With r2SCAN, we obtain for Nb2AlN (space group P63/mmc, no. 194) a resistivity at 300 K of 33.4 μΩ cm.
Calculations on La2BCl (space group R-3m, no. 166) with PBEsol (remark: doubtful) yield a resistivity at 300 K of 219.2 μΩ cm.
With PBEsol, we obtain for YCu3P (space group I4mm, no. 107) (using the YRh3P cell parameters) a resistivity at 300 K of 17.5 μΩ cm.
Calculations on TaNbSi3C5 (space group P3m1, no. 156) (pressurized to 3 GPa) with PBEsol yield a resistivity at 300 K of 142.9 μΩ cm.
When unstrained LiAl (Fd-3m) is measured, the resistivity is 27 μΩ cm (295 K). With r2SCAN, we obtain for beta-LiAl (space group Fd-3m, no. 227) (+2.25% (110) biaxial strain, out-of-plane dimension fixed) a resistivity at 300 K of 39.0 μΩ cm.
Calculations on Hf2NiAu (space group P4mm, no. 99) with PBEsol yield a resistivity at 300 K of 18.6 μΩ cm.
Calculations on Rh2NiZn4 (space group I4/mmm, no. 139) with PBEsol yield a resistivity at 300 K of 6.2 μΩ cm.
Calculations on Al5Ge (space group Cmmm, no. 65) with r2SCAN yield a resistivity at 300 K of 6.0 μΩ cm.
With PBEsol, we obtain for W2MoNi (space group P4/mmm, no. 123) a resistivity at 300 K of 13.9 μΩ cm.
Calculations on Zn2ScSn (space group P4/mmm, no. 123) with PBEsol yield a resistivity at 300 K of 10.7 μΩ cm.
Calculations on NbTi3C4 (space group Cmmm, no. 65) with PBEsol yield a resistivity at 300 K of 15.4 μΩ cm.
With PBEsol, we obtain for V2MoCu (space group P4/nmm, no. 129) a resistivity at 300 K of 21.8 μΩ cm.